DFT results

VRh in P4/mmm / PBEsol / volume 13 A^3/atom; vs expt.: volume 13.58 Å³/atom (diffraction)
Au6PbBi in Pmm2 / HSE06 / bulk modulus B0 86 GPa
Ti3Se5Te in No. 146 / rev-vdW-DF2 / formation energy -1.1 eV atom⁻¹
LaAl4ScO9 in No. 8 / MACE-MPA-0 (machine-learned potential) (remark: without LO-TO splitting) / highest phonon wavenumber at q = 0 (without LO–TO splitting) 853 cm⁻¹